Simulation summary

Rb (I4/mmm) by DFT-HSE06 → theoretical energy band gap 0.0 eV [experiment: Rb (phase not stated): band gap 0 eV (a metal, no gap)]
Ru2 Si1 (P$\bar{6}$2m) by DFT-HSE06 → theoretical energy band gap 0.0 eV
Hg3S2Se (Imm2) by DFT-PBEsol → theoretical energy band gap 0.0 eV
Cd1 S3 Zn2 (Imm2) by DFT-HSE06 → theoretical energy band gap 2.9 eV
N1 O2 (Im$\bar{3}$) by DD-RSH-CAM → theoretical energy band gap 7.9 eV
C1 S1 Sc2 (I$\bar{4}$2d) by DFT-PBEsol → theoretical energy band gap 1.0 eV
C1 Ti1 Zr2 (P$\bar{6}$m2) by BEEF-vdW → theoretical energy band gap 0.0 eV
α-GaTe by HISS+SOC → theoretical energy band gap 1.8 eV [experiment: band gap 1.65 eV (micro-photoluminescence)]
MoWSe4 (P-6m2) by HSE06+D3(BJ) → theoretical energy band gap 1.1 eV [experiment: Mo0.5W0.5Se2 (monolayer, P63/mmc): optical gap 1.65 eV (monolayer, 12 K, photoluminescence)]
RbLiCd3O4 (Cm), +1% uniaxial strain along [010], other dimensions held by DFT-r2SCAN → theoretical energy band gap 1.2 eV
N2 Ta1 Ti1 (P$\bar{6}$2m) by DFT-HSE06 → theoretical energy band gap 0.0 eV
Mg3HgS4 (P-43m), +3% biaxial strain in the (110) plane by DFT-r2SCAN → theoretical energy band gap 2.1 eV
Ca1 Cl4 K2 (C2/m), +1% equibiaxial strain in (010) by DFT-HSE06 → theoretical energy band gap 6.4 eV
Sc3NiGa2Al3 (P-62m) by WC → theoretical energy band gap 0.0 eV
F6 K1 Na1 Ti1 (P312), under biaxial strain of +3% in the (10$\bar{1}$0) plane, other dimensions fixed by r²SCAN+D3(BJ) → theoretical energy band gap 5.6 eV
Os1 Si2 (Fm$\bar{3}$m) by DFT-HSE06 → theoretical energy band gap 0.0 eV [experiment: Os1 Si2 (Cmce): band gap 1.4 eV (approximate, from intrinsic conduction, high-temperature resistivity)]